First-principles data

## TaWGeSi3 (Amm2)
DFT-PBE results
volume: 15 Å³/atom

## CsKSnCl6 (F-43m), uniaxial strain ∥ [001]: -1.6%
MACE-MPA-0 (machine-learned potential) results
volume: 32 Å³/atom

## Pt6TiSi2 (P-6), biaxial ε∥ = -1%, (0001) plane
PET-OMat-S (machine-learned potential) results
volume: 15 Å³/atom

## Hf2Ti2AlN3 (P6_3/mmc), biaxial ε∥ = -1%, (0001) plane
DFT-PBE results
volume: 12 Å³/atom

## PbTiO3 (R32)
DFT-PBEsol results
volume: 13 Å³/atom
measured: PbTiO3 (P4mm): volume = 12.68 Å³/atom (298 K, diffraction)

## TaNbO4 (Cmmm)
SevenNet-0 (machine-learned potential) results
volume: 12 Å³/atom

## GeBiSbTe4 (R3m)
rev-vdW-DF2 results
volume: 31 Å³/atom

## HfZrW2Mo2 (Imm2)
DFT-PBEsol results
volume: 18 Å³/atom

## Mg2H2SiO5 (Imm2)
MACE-MPA-0 (machine-learned potential) results
volume: 12 Å³/atom

## Zr2Nb4C3N3 (P3m1)
MACE-MPA-0 (machine-learned potential) results
volume: 12 Å³/atom

## cubic LaAlO3 (Pm-3m), +2.25% biaxial strain in the (001) plane
DFT (LDA) results
volume: 11 Å³/atom
measured: unstrained LaAlO3 (Pm-3m): volume = 11.11 Å³/atom (diffraction)

## MnFeCo6 (P4/mmm), biaxial ε∥ = +0.8%, (110) plane
DFT-PBEsol results
remark: doubtful
volume: 11 Å³/atom

## Ru4Ge3C (R3)
DFT-PBEsol results
volume: 13 Å³/atom

## Cu6Al5 (C2/c), biaxial ε∥ = +2%, (001) plane
EAM (force field) results
volume: 15 Å³/atom

## AuSbTe2 (R3m), biaxial ε∥ = -0.5%, (0001) plane
PET-MAD-S 1.6 (machine-learned potential) results
volume: 27 Å³/atom

## ruthenium monosilicide (RuSi) (Pnma)
PET-OMAD-S (machine-learned potential) results
volume: 13 Å³/atom